First-principles data

[DFT (r2SCAN)] GaHf6N3 in P21/m: formation energy = -1.26 eV per atom
[r²SCAN+rVV10] Hg7Cd24RuTe32 in P-43m: formation energy = -0.39 eV per atom
[DFT (r2SCAN)] tantalum(V) nitride in Cmcm, No. 63: formation energy = -1.27 eV per atom; vs measured: formation enthalpy -849.8 kJ/mol (powder, high-temperature oxide melt drop solution calorimetry)
[r²SCAN+U] Li₃CoMn₂O₆ in C2, No. 5: formation energy = -2.00 eV per atom
[DFT (r2SCAN)] ZrCo₂Si₂ in I4/mmm, No. 139: formation energy = -0.74 eV per atom
[DFT (r2SCAN)] SrNb₃₁N₃₂ in Pm3̄m, No. 221: formation energy = -1.09 eV per atom
[DFT (r2SCAN)] Ta₂NbRe in Fm3̄m, No. 225: formation energy = -0.28 eV per atom
[r²SCAN+rVV10] LiBa₂Cu in P6₃/mmc, No. 194: formation energy = 0.06 eV per atom
[r²SCAN+rVV10] CsCl2F in P4/mmm: formation energy = -1.62 eV per atom
[r²SCAN+rVV10] PbPtTe in P2₁3, No. 198: formation energy = -0.42 eV per atom
[DFT (r2SCAN)] Bi15PtV16O64 in I-4m2: formation energy = -2.06 eV per atom
[DFT (r2SCAN)] K₂ZrTe₃ in P2₁/m, No. 11: formation energy = -1.23 eV per atom
[r²SCAN+rVV10] Pd₃S₂ in R32, No. 155: formation energy = -0.27 eV per atom
[r²SCAN+rVV10] ZrMoGe in Pnma, No. 62: formation energy = -0.67 eV per atom
[DFT (r2SCAN)] Y₆IrO₁₂ in R3̄, No. 148: formation energy = -3.26 eV per atom
[r²SCAN+rVV10] Ca₃La₃GaSi₂ in P6̄2m, No. 189: formation energy = -0.47 eV per atom